DFT results

Zn3Pb2SiP6 (space group C2, monoclinic)
functional: PET-OMat-S (machine-learned potential)
average volume per atom: 22.7 Å³/atom

Sc3NiCu2 (space group Cmmm, orthorhombic), -3% biaxial strain in the (001) plane
functional: PET-OMat-S (machine-learned potential)
average volume per atom: 16.3 Å³/atom

Ga4NPAs2 (space group Amm2)
functional: HISS
average volume per atom: 18.6 Å³/atom

NiAu2CuSn2 (space group Immm, orthorhombic)
functional: vdW-DF2
average volume per atom: 21.3 Å³/atom

ReRh2 (space group Immm)
functional: HSE06 hybrid DFT
average volume per atom: 13.7 Å³/atom

ZnPdP (space group F-43m, cubic)
functional: HSE12s
average volume per atom: 15.8 Å³/atom

Sn3Pb3Si2 (space group P3m1, trigonal), +1% biaxial strain in the (0001) plane
functional: DFT (PBEsol)
average volume per atom: 33.2 Å³/atom

TiSnS2Se2 (space group C2, monoclinic)
functional: MACE-MPA-0 (machine-learned potential)
average volume per atom: 30.9 Å³/atom

ZrSi2C3 (space group Imm2), -3.6% biaxial strain in the (100) plane
functional: DFT (PBEsol)
average volume per atom: 11.4 Å³/atom

Ca3BN3 (space group P4/mmm, tetragonal)
functional: WC
average volume per atom: 14.3 Å³/atom
measured: volume 14.78 Å³/atom (diffraction)

K2LiYI6 (space group Fm-3m, cubic)
functional: SevenNet-0 (machine-learned potential)
average volume per atom: 42.4 Å³/atom

Ga7P3AsSb3 (space group R3m, rhombohedral)
functional: r2SCAN meta-GGA
average volume per atom: 24.2 Å³/atom

SiGe4C (space group P3m1, trigonal)
functional: r²SCAN+SOC
average volume per atom: 18.7 Å³/atom

K2AgIrH6 (space group P-3m1, trigonal)
functional: TPSS
average volume per atom: 15.7 Å³/atom

Ni2AuIn (space group P4/mmm, tetragonal)
functional: DFT-LDA
average volume per atom: 13.8 Å³/atom

Rb2TlAsO4 (space group Imm2, orthorhombic)
functional: MACE-MPA-0 (machine-learned potential)
average volume per atom: 21.6 Å³/atom

Zn2HgTe3 (space group I212121, orthorhombic)
functional: OFR2
average volume per atom: 27.0 Å³/atom

V6N (space group P-31m, trigonal)
functional: HSE06 hybrid DFT
average volume per atom: 12.1 Å³/atom

AuLiIn2O4 (space group P-6m2, hexagonal), at 4 GPa
functional: DFT (PBEsol)
average volume per atom: 13.6 Å³/atom

Rb2TlI3 (space group Immm)
functional: DFT (PBEsol)
average volume per atom: 45.8 Å³/atom

TaMoRuPt (space group Pmmm, orthorhombic)
functional: r2SCAN meta-GGA
average volume per atom: 15.3 Å³/atom

Mn3HgTe4 (space group P1), -1.5% uniaxial strain along [010]
functional: DFT (PBEsol)
average volume per atom: 30.1 Å³/atom

Ba2La2O5 (space group C2/m, monoclinic)
functional: MACE-MPA-0 (machine-learned potential)
average volume per atom: 20.1 Å³/atom

Cu2SnBr6 (space group R-3, rhombohedral), at 2 GPa
functional: HSE06+D3
average volume per atom: 25.5 Å³/atom